Calculated properties

Si6C5Ge (P3m1, trigonal) / DFT-LDA / V/N: 11.8 Å³ per atom
wurtzite GaN (P63mc, hexagonal) / DFT (PBEsol) (remark: without LO-TO splitting) / maximum zone-center phonon frequency (no LO-TO splitting): 677 cm^-1; vs measured: highest zone-centre phonon = 692 cm⁻¹ (300 K, inelastic x-ray scattering)
MoWS2Se2 (P-6m2, hexagonal) / DFT (PBE) (remark: doubtful: it includes the strain energy of another functional's geometry) / ΔHf: -0.73 eV per atom
NbTaLi2O6 (R3, rhombohedral), applied [1-100]–[11-20] shear of +4.5% / PET-OMAD-S (machine-learned potential) / ΔE vs. the undeformed cell: 5.169 meV/atom / shear stress τ: 3.480 GPa
hexagonal FeGe (P6/mmm, hexagonal) / DFT (PBEsol) / electronic density of states near the Fermi level (within about 0.2 eV): 0.768 states/eV per atom / spin polarization P close to the Fermi level: -56.51 % / maximum site-projected spin moment: 1.347 Bohr magnetons; vs measured: ordered moment = 1.67 μB (hexagonal, for Fe, 4.2 K)
tetragonal MoGe2, ε_biax = +1% in the (001) plane / DFT (PBEsol) / V/N: 15.1 Å³ per atom; vs measured: unstrained MoGe2 (Pnma): volume = 15.65 Å³/atom (diffraction)
delafossite NiAgO2 (R-3m, rhombohedral), -1.6% axial strain in the [11-20] direction / PET-OMat-S (machine-learned potential) / V/N: 11.9 Å³ per atom; vs measured: unstrained NiAgO2 (R-3m): volume = 11.45 Å³/atom (diffraction)
Li4AsH (I41/a, tetragonal) / PW91 / direction-averaged hole mass mh (harmonic mean): 0.999 m_e
In3PAsSb (P3m1, trigonal), applied [1-100]–[0001] shear of +1.5% / DFT (PBEsol) / mean distance to the closest neighbouring atom: 2.628 Å / shortest In–X distance (X in the first shell): 2.547 Å / longest In bond length in the first coordination shell: 2.823 Å
Al2SiO5 (Cmcm, orthorhombic) / DFT-LDA (remark: doubtful: it includes the strain energy of another functional's geometry) / energy difference ΔE with respect to the P-1 phase: 73.72 meV/atom
ordered Ga0.5Al0.5N (P3m1, trigonal), -1% axial strain in the [1-100] direction / HSE06@PBE / theoretical band-gap energy: 4.20 eV
fcc Ni / DFT (PBE) / incompressibility: 192 GPa; vs measured: bulk modulus = 188 GPa (fcc, 0 K)